Simulation summary

PBEsol predicts that BiLi7O6 [R3] has a volume of 9.8 Å³/atom.
PET-MAD-S 1.6 (machine-learned potential) predicts that ordered SnSe0.25S0.75 [Pm] ((010) plane strained biaxially by -2.4%) has a volume of 25.0 Å³/atom.
MACE-MPA-0 (machine-learned potential) gives Co2RuFeY4 [Pm] a volume of 21.3 Å³/atom.
HSE06 predicts that Ni5Lu [P6/mmm] (under uniaxial strain of +2% in the [0001] direction) (remark: doubtful) has a volume of 13.5 Å³/atom. Experimentally, unstrained Ni5Lu (P6/mmm) has a volume of 13.39 Å³/atom (diffraction).
r2SCAN predicts that VO2 [Cmcm] (+0.75% biaxial strain in the (001) plane) (remark: doubtful: the run may have ended in a false, metastable or unconverged electronic or spin state) has a volume of 12.0 Å³/atom. Experiment gives unstrained VO2 (P21/c) a volume of 9.79 Å³/atom (diffraction).
LAK gives δ-TiH2 (under uniaxial strain of -1% in the [110] direction) a volume of 7.3 Å³/atom. In the lab, unstrained TiH2 (Fm-3m) shows a volume of 7.42 Å³/atom (diffraction).
HSEsol predicts that Zn2RbCsSbP [P-3m1] has a volume of 30.5 Å³/atom.
r2SCAN+D3(BJ)-ATM gives CO2 [Pbcn] (under 4.5 GPa pressure) a volume of 11.3 Å³/atom. In experiments on CO2 (Pa-3) at ambient pressure, the volume is 14.82 Å³/atom (150 K, diffraction).